Relaxed structures from a DFT study of Mo on Cu's site in Cu2O (Pn-3m)

They can include metastable forms and reference structures, such as a clean host or a free molecule. Learned potentials proposed many of the starting structures, and made any amorphous part.

A periodic cell (Cu35MoO18, charge +2, net moment 3 μB), relaxed in DD-RSH-CAM with forces of up to 0.13 eV/Å left:
54
Lattice="0 -4.2466 -8.4931 -8.4931 0 4.2466 -4.2466 8.4931 0" pbc="T T T"
O -3.206 1.069 -7.466
Cu -4.247 -2.135 -6.386
Cu -2.169 0.031 -6.365
Cu -4.253 2.174 -6.434
Cu -6.309 4.223 -6.447
O -5.3 -1.063 -5.327
O -1.125 -1.012 -5.277
O -9.539 3.197 -5.303
O -5.294 3.193 -5.313
Cu -4.247 0.028 -4.268
Cu -4.207 4.224 -4.254
Cu -6.353 -2.106 -4.24
Cu -2.151 -2.09 -4.223
Cu -8.486 0.018 -4.229
Cu -6.35 2.128 -4.249
Cu -2.127 2.133 -4.242
Cu -10.668 2.2 -4.24
Mo -12.73 4.235 -4.244
Cu -8.497 4.26 -4.223
O -7.431 1.089 -3.183
O -3.183 1.07 -3.17
O -7.422 5.316 -3.156
O -7.384 -3.071 -3.086
Cu -6.369 0.011 -2.158
Cu -4.193 6.295 -2.199
Cu -4.239 -2.123 -2.132
Cu -8.526 -2.042 -2.065
Cu -2.145 -0.03 -2.134
Cu -8.494 2.13 -2.123
Cu -4.252 2.121 -2.113
Cu -6.37 4.238 -2.096
Cu -10.581 4.284 -2.125
O -5.343 7.318 -1.177
O -5.304 -1.068 -1.111
O -9.558 3.188 -1.069
O -5.318 3.165 -1.057
Cu -8.519 0.02 0.01
Cu -4.238 -0.019 -0.03
Cu -2.072 2.038 -0.002
Cu -6.391 2.124 0.01
Cu -8.485 4.23 0.019
Cu -4.256 4.224 -0.007
Cu -10.568 6.336 -0.036
Cu -6.377 6.365 -0.024
O -11.59 5.257 1.021
O -3.198 1.035 1.058
O -7.438 1.052 1.074
O -7.425 5.326 1.068
Cu -10.561 4.211 2.12
Cu -6.363 4.254 2.117
Cu -8.483 6.383 2.134
Cu -6.42 0.016 2.199
Cu -8.483 2.068 2.196
O -9.533 3.172 3.227

A periodic cell (Cu35MoO18, charge +1, net moment 2 μB), relaxed in DD-RSH-CAM with forces of up to 0.23 eV/Å left:
54
Lattice="0 -4.2466 -8.4931 -8.4931 0 4.2466 -4.2466 8.4931 0" pbc="T T T"
O -3.162 1.073 -7.412
Cu -4.192 -2.05 -6.437
Cu -2.086 -0.02 -6.415
Cu -4.168 2.051 -6.111
Cu -6.423 4.275 -6.142
O -0.999 -1.089 -5.39
O -5.228 -0.9 -5.433
O -9.594 3.148 -5.382
O -5.271 3.21 -5.074
Cu -6.28 -2.013 -4.424
Cu -2.074 -2.117 -4.3
Cu -8.548 -0.014 -4.301
Cu -4.153 0.055 -4.271
Cu -10.75 2.181 -4.315
Cu -8.514 4.229 -4.337
Cu -6.398 2.126 -4.144
Cu -4.206 4.335 -4.131
O -7.39 -3.14 -3.447
O -7.443 5.3 -3.291
O -7.518 1.026 -3.195
O -3.104 1.044 -3.133
Cu -8.448 -2.119 -2.275
Cu -10.597 4.298 -2.266
Cu -4.205 -2.102 -2.21
Cu -1.904 -0.17 -2.188
Cu -6.39 -0.005 -2.174
Cu -6.343 4.296 -2.187
Cu -4.408 6.581 -2.211
Cu -8.543 2.133 -2.146
Cu -4.194 2.129 -2.133
O -5.28 -1.059 -1.154
O -9.605 3.225 -1.114
O -5.275 3.232 -1.123
Cu -6.422 6.318 -0.561
Cu -8.472 0.003 -0.052
Cu -2.064 1.942 -0.065
Cu -6.347 2.174 -0.059
Cu -8.497 4.285 -0.101
Cu -10.574 6.397 -0.051
Mo -4.329 8.379 -0.144
Cu -4.213 -0.035 -0.044
Cu -10.616 2.142 0
Cu -4.229 4.281 -0.021
O -5.29 7.331 0.77
O -7.428 5.365 0.898
O -7.405 1.102 1.006
O -3.178 1.017 1.074
O -11.62 5.43 1.09
Cu -6.348 4.354 1.986
Cu -8.489 6.364 2.023
Cu -6.421 -0.034 2.055
Cu -8.515 2.122 2.053
Cu -10.601 4.279 2.1
O -9.597 3.125 3.147
